TaPd7 [C2/m], Au substituting for Pd (next to 8 Pd and 4 Ta), 1 in 28 | r2SCAN+D3(BJ)-ATM+SOC | electronic density of states near the Fermi level (within about 0.4 eV) 0.511 states/eV per atom
PbGe$_{2}$Br$_{6}$ [R$\bar{3}$m, #166], neutral $\mathrm{Li_{i}}$ center, supercell size: 36 atoms | r2SCANh (remark: doubtful: the cells may differ in a second way, such as a distortion that only some of them made, so their differences needn't come from the stated change) | calculated maximum bandgap in the neighbourhood of the Fermi energy 2.771 eV
GaAuMg$_{6}$ [I4/mmm, #139], (100) surface, thickness t = 4.9 Å | DFT-r2SCAN | mean nearest-neighbour (NN) spacing 2.872 Å | film thickness t from the outermost nuclear positions 2.948 Å | shortest interatomic distance 2.781 Å
Co$_{2}$PtFe$_{2}$Mn [P2/m, #10] | DFT-r2SCAN | electronic density of states near the Fermi level (within about 0.4 eV) 0.522 states/eV per atom | electron spin polarization in an energy window around E$_{F}$ -46.23 % | highest spin moment of any atom 3.797 Bohr magnetons
Y2VAsO8 [I-4m2] | SevenNet-0+D3(BJ) (machine-learned potential) | V/N 13.5 Å^3/atom
Cr$_{4}$TaTi [F$\bar{4}$3m, #216], $\mathrm{Sc_{Ti}}$ center, 1/4 substitution | DFT-r2SCAN | energy of substitution 0.72 eV
Al$_{4}$Ca [I4/mmm, #139] | BEEF-vdW | electronic density of states near the Fermi level (within about 0.4 eV) 0.344 states/eV per atom
Ti [R$\bar{3}$m, #166] | DFT-r2SCAN | V/N 17.4 Å^3/atom [experimental value: Ti (P63/mmc): volume 17.66 Å³/atom (diffraction)]
TiZr$_{2}$HfN$_{4}$ [P$\bar{6}$m2, #187], (11$\bar{2}$0) surface, thickness t = 7.7 Å | DFT-HSE06 (remark: doubtful: it includes the strain energy of another functional's geometry) | surface energy σ 2.51 J/m2
RuPb2 [I4/mcm] | DFT-PBEsol | V/N 21.3 Å^3/atom
Ag$_{3}$Br$_{2}$Cl$_{2}$ [P$\bar{1}$, #2], (100) surface, thickness t = 7.8 Å | DFT-PBEsol | ionisation energy 6.32 eV
PdCaO$_{3}$ [Cmcm, #63] | SG4 | elastic Debye temperature θ$_{D}$ 540.4 K